Calculated properties

Calculations on CaYCu₄ (space group F-43m) with r2SCAN (remark: without LO-TO splitting) yield a top optical phonon of 215 cm⁻¹.
Calculations on NbZrCN (space group R3m) (on the lattice of VZrCN) with r2SCAN (remark: without LO-TO splitting) yield a top optical phonon of 705 cm⁻¹.
With r2SCAN+D3(BJ), we obtain for YAlO3 (space group Pnma) (+2.4% uniaxial strain along [100]) (remark: without LO-TO splitting) a top optical phonon of 734 cm⁻¹.
Calculations on Mo₃WO₁₂ (space group Cm) (+2.4% biaxial strain in the (001) plane, other dimensions held) with r2SCAN (remark: without LO-TO splitting) yield a top optical phonon of 992 cm⁻¹.
Calculations on SrCoSi (space group P4/nmm) with HSE06 (remark: without LO-TO splitting) yield a top optical phonon of 407 cm⁻¹.
Calculations on GeSi4C5 (space group I-4m2) with GFN1-xTB (tight binding) (remark: without LO-TO splitting) yield a top optical phonon of 754 cm⁻¹.
Calculations on RbKPdC₂ (space group P3m1) with PBEsol (remark: without LO-TO splitting) yield a top optical phonon of 1825 cm⁻¹. Experimentally, RbKPdC2 (alloy, P-3m1) has a highest zone-centre phonon of 1842 cm⁻¹ (Raman).
With PET-OMat-S (machine-learned potential), we obtain for Ni5Cu (space group P4/mmm) (remark: without LO-TO splitting) a top optical phonon of 289 cm⁻¹.
With EAM (force field), we obtain for full-Heusler Co₂FeAl (-2% biaxial strain in the (001) plane) (remark: without LO-TO splitting) a top optical phonon of 343 cm⁻¹.
With PET-OMat-S (machine-learned potential), we obtain for CaTaIr (space group P4/nmm) (remark: without LO-TO splitting) a top optical phonon of 199 cm⁻¹.
Calculations on CuSiP2 (space group P-4m2) with PBEsol (remark: without LO-TO splitting) yield a top optical phonon of 512 cm⁻¹.
With PBEsol, we obtain for HfTiNbN3 (space group I4mm) (remark: without LO-TO splitting) a top optical phonon of 629 cm⁻¹.
With PET-MAD-S 1.6 (machine-learned potential), we obtain for Pb₇Si₃C₄ (space group R3m) (remark: without LO-TO splitting) a top optical phonon of 1503 cm⁻¹.
Calculations on Cu2HgGeS2Se2 (space group C2) with r2SCAN (remark: without LO-TO splitting) yield a top optical phonon of 352 cm⁻¹.
Calculations on NaNO2 (space group Imm2) with PBEsol (remark: without LO-TO splitting) yield a top optical phonon of 1341 cm⁻¹. As measured, it has a highest zone-centre phonon of 1320 cm⁻¹ (ferroelectric, 298 K, nu1 internal mode, A1; only TO frequencies listed).
Calculations on Ni2ScGe2 (space group I4/mmm) with MACE-MPA-0 (machine-learned potential) (remark: without LO-TO splitting) yield a top optical phonon of 252 cm⁻¹.